Simulation summary

formula & symmetry & experiment & functional & heat of formation [eV/atom] \\
\hline
orthorhombic ZrSi$_{2}$ & Cmcm & formation enthalpy = -159 kJ/mol (C49, 298 K) & DFT-r2SCAN & -0.66 \\
zinc-blende CdSe & F$\bar{4}$3m & CdSe (P63mc): formation enthalpy = -144.4 kJ/mol (298 K, third-law analysis of optical vapour pressures and published emf data) & SCAN & -0.70 \\
rock-salt PbS & - & formation enthalpy = -100.4 kJ/mol (298 K) & BEEF-vdW, with its ensemble's spread & -0.59 \\
monoclinic CoPS$_{3}$ & C2/m & - & r2SCAN0 & -0.66 \\